DFT results

[LAK] tetragonal ZrO₂(100) surface, 5.4 Å film (remark: doubtful: it includes the strain energy of another functional's geometry): specific surface energy = 1.83 J/m²; vs expt.: ZrO2 (tetragonal, P42/nmc): mean surface energy 0.9 J/m² (powder, nanostructure, surface enthalpy, nanocrystalline, area from XRD crystallite size, oxide melt solution calorimetry)
[rev-vdW-DF2] Mo₃TaS₄Se₄ in P3m1: ΔHf = -0.86 eV per atom
[PET-OMAD-S (machine-learned potential)] AlGa₂PAs₂ in P3m1: elastic constant C44 = 33.07 GPa
[DFT (PBEsol)] Ta₂O₅ in Cmmm, tungsten-for-tantalum substitution, 25% W (remark: doubtful): total magnetization of the cell = 0.260 μB, maximum local spin moment = 0.143 μB
[DFT-LDA] TaZrC₂(10-10) surface in R-3m, 5.6 Å film: density of electronic states g(E) within roughly 0.2 eV on either side of the Fermi level = 0.560 states/eV per atom
[PET-OMat-S (machine-learned potential)] ordered Hf₂.₅Ti₀.₅CrN₄ in I4/mmm: incompressibility = 248 GPa
[DFT (PBE)] Sc₂O₃(0001) surface in P-3m1, 11.1 Å film (remark: doubtful: it includes the strain energy of another functional's geometry): specific surface energy = 0.35 J/m²
[PET-OMat-S (machine-learned potential)] Sc₃In₂Ga₃BAl₃N₁₂ in P3: incompressibility = 159 GPa
[DFT (r2SCAN)] ordered NaMgSb₀.₅P₀.₅ in Cm: D_calc = 2.408 g/cm^3, average nearest-neighbor distance ⟨dNN⟩ = 2.716 angstrom, unit-cell edge length a = 20.73 angstrom, b = 4.517 angstrom, c = 7.828 angstrom, conventional unit cell angle β = 111.5 degrees
[DFT-LDA] HfSSe in P2₁/m, 2D sheet, 3 layers: CBM depth below vacuum = 5.37 eV
[DFT (PBEsol)] alpha-GaLiO₂ in R-3m: average high-frequency dielectric constant = 3.734, static refractive index n(0) averaged over directions = 1.932, birefringence Δn (ne − no) = -0.157; vs expt.: GaLiO2 (Pna21): electronic permittivity 3.017 (along c, ellipsometry), refractive index 1.7589 (single crystal, at 620 nm, middle principal value)
[DFT (r2SCAN)] ordered CdS₀.₅Se₀.₅ in P3m1, neutral sulfur self-interstitial, 36-atom cell: maximum atomic displacement in the host lattice = 1.109 angstrom
[DFT (PBEsol)] FeCo2Ni3 in C2/m, (100) surface, 4.0 Å film: net magnetic moment μ = 1.41 Bohr magnetons per atom
[DFT (PBEsol)] TaNbCo4 in F-43m, Fe substituting for Co, 1 in 16: unit-cell edge length a = 6.642 angstrom, avg. dopant–NN distance (6 neighbors) = 2.335 angstrom, change in average atomic volume = 0.232 %
[PET-OMAD-S (machine-learned potential)] Au₃Ag₂Sr in Cmmm: vt (polycrystal) = 1.627 km/s, θD from elastic constants = 198.3 K
[DFT (r2SCAN)] Si6C5Ge in P1, As substituting for Ge, 1 in 4 (remark: doubtful: it includes the strain energy of another functional's geometry): ΔE_sub = -0.04 eV
[rev-vdW-DF2] 2H graphite (C), 2D sheet, 2 layers (remark: doubtful): workfunction = 4.45 eV; vs expt.: C (graphene monolayer, P63/mmc): work function 4.4 eV (monolayer, UPS)
[HSEsol] BiCuSCl₂(100) surface in Cmcm, 8.0 Å film: computed band-gap energy = 1.97 eV; vs expt.: bulk BiCuSCl2 (Cmcm): band gap 1.44 eV (polycrystal, optical transmission)
[DFT-LDA] ordered Mo₀.₂₅W₀.₇₅S₂, 2D sheet: ionization potential (IP) = 5.99 eV
[DFT (PBE)] Al₂Sc₂YN₅ in Immm (remark: doubtful: it includes the strain energy of another functional's geometry): ΔHf = -1.36 eV per atom
[DFT (r2SCAN)] ordered SnSi₁.₅Ge₁.₅C in R3m: density of electronic states g(E) within roughly 0.2 eV on either side of the Fermi level = 0.157 states/eV per atom
[DFT (r2SCAN)] Fe2CoPd in P4/mmm, Cu substituting for Co, 12.5% Cu: density of electronic states g(E) within roughly 0.4 eV on either side of the Fermi level = 0.574 states/eV per atom, spin polarization near the Fermi level = -55.89 %, total magnetization of the cell = 63.83 μB, maximum local spin moment = 3.157 μB
[PBE+D3(BJ)] GaS in P6₃mc, neutral vacant sulfur site (site 4 of 4), 48-atom cell: mean radial displacement of the defect's first coordination shell (positive outward) = -0.304 angstrom, maximum atomic displacement in the host lattice = 0.305 angstrom
[DFT (PBE)] ordered CdSn₂S₁.₅Se₁.₅ in P2/m: volume per atom = 25.6 A^3/atom